Calculated properties

formula & symmetry & system & method & remark & result & expt. \\
\hline
Ag5Eu & F-43m, no. 216 & - & MACE-MPA-0 (machine-learned potential) & - & formation energy from the elements -0.18 eV per atom & - \\
Pt2YB2C & I4/mmm, no. 139 & - & AM05+SOC & - & DOS within ~0.2 eV of E_F 0.359 states/eV per atom & - \\
AuNi2Pt3 & P4/mmm, no. 123 & at a pressure of 7.5 GPa & r²SCAN & - & DOS within ~0.2 eV of E_F 0.818 states/eV per atom; spin polarisation near the Fermi level -58.08 %; largest local magnetic moment (spin contribution) 0.992 μB & - \\
ordered Na0.5Cs0.5LaTe2 & P2/m, no. 10 & - & PBEsol & - & volume 38.8 A^3/atom & - \\
SiP & P-3m1 & +2% biaxial strain in the (0001) plane & HSE06+D3(BJ) & - & computed lowest direct band-gap energy E_dir 2.363 eV & unstrained SiP (Cmc21): band gap = 1.71 eV \\
Ta2Pd & I4/mcm & - & PET-OMat-S (machine-learned potential) & - & second-order elastic constant C44 70.45 GPa; ν (Hill average) 0.350; polycrystalline P-wave velocity 4.461 km s⁻¹; aggregate shear-wave velocity V_S 2.145 km s⁻¹; Debye temperature derived from elastic moduli 276.4 K & - \\
Sr2BiNbO6 & C2/m & - & PBEsol & without LO-TO splitting & highest phonon wavenumber at q = 0 (without LO–TO splitting) 730 1/cm & - \\
AlRuMg & Pmmm, no. 47 & - & PBEsol & - & volume 18.1 A^3/atom & - \\
Zn3PBrI2 & Pm, no. 6 & - & r2SCAN+SOC & - & volume 28.8 A^3/atom & - \\
ordered Mg0.2Cd0.8Te & I-4m2, no. 119 & - & HSE06 & - & formation energy from the elements -0.69 eV per atom & - \\
ordered Cs0.25K0.25Rb0.5BrF & Amm2, no. 38 & - & GAM & - & computed band-gap energy 2.27 eV & - \\
ordered ZnS0.25Se0.25Te0.5 & P-42m, no. 111 & - & LDA & - & computed band-gap energy 0.76 eV & - \\